Calculated properties

HSE06 predicts that Cr3Fe (Pm-3n) (remark: doubtful) has a ν_H of 0.314, a polycrystalline longitudinal sound velocity of 7.539 km/s, a S-wave velocity of the polycrystalline material of 3.926 km/s and a Debye temperature (elastic) of 592.0 K.
r2SCAN predicts that cubic SiP2 (Pa-3) (using the GeP2 cell parameters) has a ν_H of 0.120, a polycrystalline longitudinal sound velocity of 7.234 km/s, a S-wave velocity of the polycrystalline material of 4.754 km/s and a Debye temperature (elastic) of 595.8 K.
PBEsol gives NaBa2O6Cl (Fm-3m) a ν_H of 0.262, a polycrystalline longitudinal sound velocity of 5.480 km/s, a S-wave velocity of the polycrystalline material of 3.111 km/s and a Debye temperature (elastic) of 440.2 K.
HSE06 gives cubic PtBiS (P2_13) a ν_H of 0.344, a polycrystalline longitudinal sound velocity of 3.708 km/s, a S-wave velocity of the polycrystalline material of 1.808 km/s and a Debye temperature (elastic) of 219.1 K.
Experiment gives BaZrO3 (Pm-3m) a Poisson's ratio of 0.237 (polycrystal, 96% dense, 298 K) and a Debye temperature of 544 K (from elastic constants, ultrasonic pulse echo). PBEsol gives cubic BaZrO3 (Pm-3m) a ν_H of 0.250, a polycrystalline longitudinal sound velocity of 6.837 km/s, a S-wave velocity of the polycrystalline material of 3.949 km/s and a Debye temperature (elastic) of 533.9 K.
PBEsol predicts that cubic Cd2Pd6B (Fm-3m) has a ν_H of 0.360, a polycrystalline longitudinal sound velocity of 4.690 km/s, a S-wave velocity of the polycrystalline material of 2.193 km/s and a Debye temperature (elastic) of 300.1 K.
WC predicts that cubic ZnFe3S4 (P-43m) (remark: not the ground state; doubtful) has a ν_H of 0.373, a polycrystalline longitudinal sound velocity of 4.826 km/s, a S-wave velocity of the polycrystalline material of 2.170 km/s and a Debye temperature (elastic) of 295.7 K.
r2SCAN predicts that tetragonal VMn4Mo5 (P4/mmm) has a ν_H of 0.343, a polycrystalline longitudinal sound velocity of 6.543 km/s, a S-wave velocity of the polycrystalline material of 3.200 km/s and a Debye temperature (elastic) of 451.2 K.